First-principles data

CaTl2O2 (P-3m1) by HSE06 → calculated band gap 2.46 eV
neodymium hydride oxide (NdHO) (Pnma) by HSE06 (remark: 4f levels left out) → calculated band gap 4.17 eV
CoCrN2 (Pna21) by r2SCAN → calculated band gap 0.00 eV
RuKO3 (Fd-3m) by r2SCAN → calculated band gap 0.60 eV
Au2Na3O4F (C2/m) by DD-r2SCANH with spin-orbit coupling → calculated band gap 4.27 eV
chalcopyrite CGSe by HSE06 → calculated band gap 1.36 eV; vs measured: band gap = 1.6 eV
Bi2TeO6 (R-3) by HSE06 → calculated band gap 4.06 eV
Ag3K3Sb2 (R-3m) by HSE06 → calculated band gap 1.74 eV
SnInRbCl6 (Pna21) by HSEsol → calculated band gap 4.07 eV
SrPbO2 (C2/c) by HSE06 → calculated band gap 2.24 eV
PaOClF2 (Pnma) by r2SCAN+rVV10 → calculated band gap 2.96 eV
Ca6AuN3Br2 (P-3m1) by HSE06 → calculated band gap 1.60 eV
LaCdAlO4 (I4mm) by HSE06 → calculated band gap 3.47 eV
Mg2TlKF6 (Fm-3m) by HSE06 → calculated band gap 6.29 eV
gallium(III) phosphate (GaPO4) (C2221) by HSE06 → calculated band gap 6.61 eV; vs measured: GaPO4 (P3121): band gap = 7.1 eV
PbCdLi2 (R-3m) by r2SCAN → calculated band gap 0.00 eV
layered perovskite dirubidium manganese tetrafluoride by HSE06 → calculated band gap 4.95 eV
RaP2F12 (P-1), start: r²SCAN by GW (G0W0 from r2SCAN) → calculated band gap 13.11 eV
AgBa2IO6 (R-3) by HSEsol → calculated band gap 2.29 eV
Ga8SrLi3 (P6/mmm) by r2SCAN → calculated band gap 0.00 eV
LiAsSe2 (Pnma) by r2SCAN → calculated band gap 1.21 eV; vs measured: LiAsSe2 (Cc): band gap = 1.11 eV (powder)
KCuCr2Se4 (C2) by r2SCAN → calculated band gap 0.34 eV
ThFe2Al3 (Cmmm) by r2SCAN → calculated band gap 0.00 eV
Zn2BO4H (P21) by DD-r2SCANH with spin-orbit coupling → calculated band gap 7.13 eV; vs measured: band gap = 5.33 eV (powder, 295 K, diffuse reflectance)